1. ordered VI0.5Cl2.5 (P1, #1): r²SCAN+U+rVV10 magnitude of the V spin magnetic moment with spin-orbit coupling 1.71 μB
2. Pd4Au3 (C2/m): r2SCAN DOS(EF) 0.77 per eV per atom
3. ThMnBa2Se5 (Cmc21, #36): r²SCAN+rVV10 number of 5p electrons per barium atom in filled states 6.0, band center ε_5p − E_VBM of occupied Ba states -12.44 eV, number of 3d electrons per manganese atom in filled states 5.3, band center ε_3d − E_VBM of occupied Mn states -2.45 eV, number of 6d electrons per thorium atom in filled states 2.3, number of 5f electrons per thorium atom in filled states 0.6
4. CrAs (chromium monoarsenide) (P63/mmc, #194): r2SCAN d(log moment)/d(log volume) 0.79, B 102 GPa
5. In3IrRh2Y3 (P-62m, #189): r2SCAN number of 4d electrons per yttrium atom in filled states 2.0, EF-referenced center of mass of the occupied Y 4d partial DOS -2.37 eV, number of 4d electrons per rhodium atom in filled states 8.5, EF-referenced center of mass of the occupied Rh 4d partial DOS -2.20 eV, number of 5d electrons per iridium atom in filled states 8.1, EF-referenced center of mass of the occupied Ir 5d partial DOS -2.37 eV
6. InSe (Pnnm): r²SCAN+rVV10 energy above hull (E_hull) 16 meV per atom, E_coh 3.31 eV/atom, ρ_calc 6.12 g/cm³; vs measured: InSe (phase not stated): density 5.55 g/cm³
7. ScBaSb (P4/nmm, #129): r²SCAN+rVV10 average interband ε₂ between 800 and 2500 nm 12
8. CuZr2Y (P4mm, #99): r2SCAN ε′(633 nm) -7.4, imaginary relative permittivity (2nk) at 633 nm 20
9. Co2Na7RbO6 (C2/m, #12): r2SCAN mean atomic volume 15.5 Å3/atom; vs measured: volume 15.90 Å³/atom (diffraction)
10. K3AsSe4 (Pnma, #62): r²SCAN+rVV10 calculated band gap 1.60 eV
11. GaZn2Fe6 (C2/m, #12): r2SCAN μ_0M_s 1.58 T, spin polarisation P(EF) -36 %
12. Rh2Ca8Sr (C2/m, #12): r2SCAN ε′(633 nm) -5.3, imaginary relative permittivity (2nk) at 633 nm 6.9